Y6Co2Ga (Immm) by PBE -> largest single-site spin moment (m_max) 0.000 μ_B
Bi2Cr4O9 (Pbam) by PBE+U -> largest single-site spin moment (m_max) 3.050 μ_B
Ba2SrV2O6 (I4/mmm) by r2SCAN -> largest single-site spin moment (m_max) 1.830 μ_B
Cu4VO4 (P-1) by PBE+U -> largest single-site spin moment (m_max) 1.080 μ_B
Cu4V3Sn4 (Immm) by PBE -> largest single-site spin moment (m_max) 2.120 μ_B
Cu2V4O9 (P-3c1) by r2SCAN -> largest single-site spin moment (m_max) 1.490 μ_B
MnPbSnO5 (C2/m) by r2SCAN -> largest single-site spin moment (m_max) 2.820 μ_B
LiMnPO4 (Fdd2) by PBE+U (remark: not the ground state) -> largest single-site spin moment (m_max) 4.542 μ_B [observed: LiMnPO4 (Pnma): ordered moment = 4.29 μB (for Mn)]
CaLaCr2O6 (Pc) by PBE+U -> largest single-site spin moment (m_max) 2.860 μ_B
Ti4Cu5Ni (P4/mmm) by PBE (remark: doubtful) -> largest single-site spin moment (m_max) 0.597 μ_B
NaFeCrF6 (P1) by r2SCAN -> largest single-site spin moment (m_max) 3.740 μ_B
Sc3Nb3Ni10B4 (Amm2) by PBE -> largest single-site spin moment (m_max) 0.000 μ_B
NaMnF3 (Pm-3m) by PBE+U -> largest single-site spin moment (m_max) 4.683 μ_B
Ta2Nb4Mn6Ni (R-3m) by PBE -> largest single-site spin moment (m_max) 0.000 μ_B
GdIr4C4 (P4_2/n) by PBE+U -> largest single-site spin moment (m_max) 6.880 μ_B
CrBO3 (R-3c) by LDA -> largest single-site spin moment (m_max) 2.683 μ_B